## HfZr<sub>2</sub>VO<sub>8</sub> (space group No. 21)
MACE-MPA-0 (machine-learned potential) results
remark: without LO-TO splitting
highest-frequency Γ mode without LO–TO splitting: 732 cm-1

## titanium dioxide (space group No. 137)
DFT (PBE) results
remark: without LO-TO splitting
highest-frequency Γ mode without LO–TO splitting: 633 cm-1
measured: TiO2 (rutile, P42/mnm): highest zone-centre phonon = 826 cm⁻¹ (single crystal, B2g mode)

## hexagonal YPbPI2 (space group P-6m2), P = 4 GPa
PBE+D3(BJ) results
remark: without LO-TO splitting
highest-frequency Γ mode without LO–TO splitting: 395 cm-1

## GaAlNSb (space group Pmm2)
DFT (PBEsol) results
remark: without LO-TO splitting
highest-frequency Γ mode without LO–TO splitting: 719 cm-1

## wurtzite cadmium sulfide (space group No. 186)
PET-OMAD-S (machine-learned potential) results
remark: without LO-TO splitting
highest-frequency Γ mode without LO–TO splitting: 294 cm-1
measured: CdS (F-43m): highest zone-centre phonon = 246 cm⁻¹ (film, 4.1 nm, 100 K, in situ resonant Raman)

## NaGa<sub>4</sub> (space group No. 139)
DFT (PBE) results
remark: without LO-TO splitting
highest-frequency Γ mode without LO–TO splitting: 237 cm-1

## KZnLaH6 (space group P3m1), +4.5% shear strain between [0001] and [1-100]
DFT (PBEsol) results
remark: without LO-TO splitting
highest-frequency Γ mode without LO–TO splitting: 1310 cm-1

## Bi<sub>2</sub>Te<sub>2</sub>Se, isolated sheet, biaxial strain ε<sub>∥</sub> = +0.8%
MACE-MPA-0 (machine-learned potential) results
remark: without LO-TO splitting
highest-frequency Γ mode without LO–TO splitting: 185 cm-1

## C (space group R-3m), +1% uniaxial strain along [11-20], other dimensions held
DFT-LDA results
remark: without LO-TO splitting
highest-frequency Γ mode without LO–TO splitting: 1617 cm-1
measured: unstrained C (diamond, Fd-3m): highest zone-centre phonon = 1332 cm⁻¹ (single crystal, Raman)

## trigonal tellurium, (0001) biaxial strain, ε = +1%
PBEsol+D3(BJ) results
remark: without LO-TO splitting
highest-frequency Γ mode without LO–TO splitting: 131 cm-1
measured: unstrained Te (crystalline tellurium, P3121): highest zone-centre phonon = 142 cm⁻¹ (Raman scattering)

## wurtzite AlN (space group P63mc), +1.6% biaxial strain in the (10-10) plane
DFT-LDA results
remark: without LO-TO splitting
highest-frequency Γ mode without LO–TO splitting: 716 cm-1
measured: AlN (F-43m): highest zone-centre phonon = 646 cm⁻¹ (film, infrared spectroscopic ellipsometry)

## ordered GaAs<sub>0.5</sub>Sb<sub>0.5</sub> (space group No. 156)
SevenNet-0 (machine-learned potential) results
remark: without LO-TO splitting
highest-frequency Γ mode without LO–TO splitting: 198 cm-1

## indium monoselenide (space group No. 160), +1.5% (0001) biaxial strain, out-of-plane dimension fixed
PBE+D3(BJ) results
remark: without LO-TO splitting
highest-frequency Γ mode without LO–TO splitting: 217 cm-1
measured: unstrained InSe (gamma (layered), R3m): highest zone-centre phonon = 227 cm⁻¹ (Raman)

## BiAlPAs (space group Pmm2)
DFT (PBEsol) results
remark: without LO-TO splitting
highest-frequency Γ mode without LO–TO splitting: 399 cm-1

## ordered Hf<sub>0.5</sub>Zr<sub>0.5</sub>O<sub>2</sub> (space group No. 115), 2 GPa
PET-OMat-S (machine-learned potential) results
remark: without LO-TO splitting
highest-frequency Γ mode without LO–TO splitting: 647 cm-1

## Y<sub>2</sub>Sc<sub>3</sub>N<sub>5</sub> (space group No. 139)
DFT (PBEsol) results
remark: without LO-TO splitting
highest-frequency Γ mode without LO–TO splitting: 622 cm-1